Sr2ScNbO6 (Fm-3m) was studied in r2SCAN (remark: without LO-TO splitting), where its ω$_{max}$(Γ) equals 860 cm^-1.
Within HISS, HfRuNiSi2 (I-4m2) (remark: without LO-TO splitting) is found to have an ω$_{max}$(Γ) of 554 cm^-1.
Within optB88-vdW, cubic AuInIrZr (No. 216) (remark: without LO-TO splitting) is found to have an ω$_{max}$(Γ) of 159 cm^-1.
Within r2SCAN, rhombohedral HfO$_3$Zn (No. 161) (in the unit cell of ZnGeO$_3$) (remark: without LO-TO splitting) is found to have an ω$_{max}$(Γ) of 888 cm^-1.
Within PBEsol, Zn₆SeSTe₄ (I222) (-2.4% (010) biaxial strain, out-of-plane dimension fixed) (remark: without LO-TO splitting) is found to have an ω$_{max}$(Γ) of 303 cm^-1.
TaSe2 (R-3m) (+3% biaxial strain in the (0001) plane) was studied in rVV10 (remark: without LO-TO splitting), where its ω$_{max}$(Γ) equals 237 cm^-1.
Within PBEsol, rhombohedral ordered Ge$_{0.5}$Si$_{3.5}$C (No. 160) (4 GPa) (remark: without LO-TO splitting) is found to have an ω$_{max}$(Γ) of 762 cm^-1.
Ge2As2Te5 (P-3m1) (-0.75% uniaxial strain along [11-20]) was studied in r2SCAN+rVV10 (remark: without LO-TO splitting), where its ω$_{max}$(Γ) equals 196 cm^-1.
KAg2 (Imma) was studied in PET-OMAD-S (machine-learned potential) (remark: without LO-TO splitting), where its ω$_{max}$(Γ) equals 142 cm^-1.
Within r2SCAN, trigonal LuO$_6$SbSn (No. 149) (remark: without LO-TO splitting) is found to have an ω$_{max}$(Γ) of 684 cm^-1.
rhombohedral As$_2$CSr (No. 166) was studied in r2SCAN (remark: without LO-TO splitting), where its ω$_{max}$(Γ) equals 1152 cm^-1.
rhombohedral BaHSb (No. 160) was studied in PET-MAD-S 1.6 (machine-learned potential) (remark: without LO-TO splitting), where its ω$_{max}$(Γ) equals 1796 cm^-1.
Within PBEsol, BaSnS3 (C2/m) (remark: without LO-TO splitting) is found to have an ω$_{max}$(Γ) of 337 cm^-1.
monoclinic Hg$_2$SSe$_4$TeZn$_4$ (No. 5) was studied in PET-MAD-S 1.6 (machine-learned potential) (remark: without LO-TO splitting), where its ω$_{max}$(Γ) equals 284 cm^-1.
Within PBEsol, trigonal CsI$_3$Rb$_2$ (No. 164) (remark: without LO-TO splitting) is found to have an ω$_{max}$(Γ) of 88 cm^-1.
Within HSE06, orthorhombic B$_2$CoNi (No. 38) (remark: without LO-TO splitting) is found to have an ω$_{max}$(Γ) of 766 cm^-1.
Within HSE12, Ca2TaO4 (I4/mmm) (at 2 GPa) (remark: without LO-TO splitting) is found to have an ω$_{max}$(Γ) of 710 cm^-1.
When unstrained CuInO2 (3-layer polytype, R-3m) is measured, the highest zone-centre phonon is 678 cm⁻¹ (powder, Raman). 3R-CuInO$_2$ (sheared by +1.2% between the [11$\bar{2}$0] and [1$\bar{1}$00] axes) was studied in PBEsol (remark: without LO-TO splitting), where its ω$_{max}$(Γ) equals 656 cm^-1.
orthorhombic ordered Ta$_{0.5}$Nb$_{1.5}$Ni (No. 42) (in the unit cell of TaW$_3$Ni$_2$) was studied in SevenNet-l3i5 (machine-learned potential) (remark: without LO-TO splitting), where its ω$_{max}$(Γ) equals 392 cm^-1.
Within LDA, rhombohedral CdGaSbTe (No. 160) (biaxial ε$_∥$ = +1.5%, (0001) plane) (remark: without LO-TO splitting) is found to have an ω$_{max}$(Γ) of 202 cm^-1.
tetragonal BrHfI$_5$Rb$_2$ (No. 107) was studied in PBEsol (remark: without LO-TO splitting), where its ω$_{max}$(Γ) equals 194 cm^-1.
LuAlB2O6 (R-3) was studied in r2SCAN (remark: without LO-TO splitting), where its ω$_{max}$(Γ) equals 1262 cm^-1.
In the lab, GaS (3R rhombohedral R-3m) shows a highest zone-centre phonon of 362 cm⁻¹ (film, Raman). Within rVV10, rhombohedral GaS (No. 166) (sheared by +0.75% between the [11$\bar{2}$0] and [0001] axes) (remark: without LO-TO splitting) is found to have an ω$_{max}$(Γ) of 343 cm^-1.
Within PBEsol, B3N2As (I-4m2) (+1.5% uniaxial strain along [110]) (remark: without LO-TO splitting) is found to have an ω$_{max}$(Γ) of 983 cm^-1.
Within EAM (force field), purple plague (AuAl2) (Fm-3m) (-1.5% biaxial strain in the (111) plane, other dimensions held) (remark: without LO-TO splitting) is found to have an ω$_{max}$(Γ) of 208 cm^-1.
tetragonal InLiO$_2$ was studied in PBEsol (remark: without LO-TO splitting), where its ω$_{max}$(Γ) equals 543 cm^-1.
When SnO2 (rutile, P42/mnm) is measured, the highest zone-centre phonon is 776 cm⁻¹ (single crystal, B2g, Raman). SnO2 (Pmn21) was studied in PBEsol (remark: doubtful; without LO-TO splitting), where its ω$_{max}$(Γ) equals 703 cm^-1.
Within PBEsol, orthorhombic AuCa$_2$ (No. 64) (remark: without LO-TO splitting) is found to have an ω$_{max}$(Γ) of 178 cm^-1.
Within SevenNet-l3i5 (machine-learned potential), Y2Si2Se7 (C2/m) (remark: without LO-TO splitting) is found to have an ω$_{max}$(Γ) of 449 cm^-1.
Within PET-MAD-S 1.6 (machine-learned potential), C15 Co$_2$Ti (sheared by +1.8% between the [001] and [110] axes) (remark: without LO-TO splitting) is found to have an ω$_{max}$(Γ) of 401 cm^-1.
Within BEEF-vdW, triclinic Br$_2$GaI (No. 2) (6 GPa) (remark: without LO-TO splitting) is found to have an ω$_{max}$(Γ) of 310 cm^-1.
monoclinic AuCuI$_4$RbTl (No. 5) was studied in r2SCAN (remark: without LO-TO splitting), where its ω$_{max}$(Γ) equals 241 cm^-1.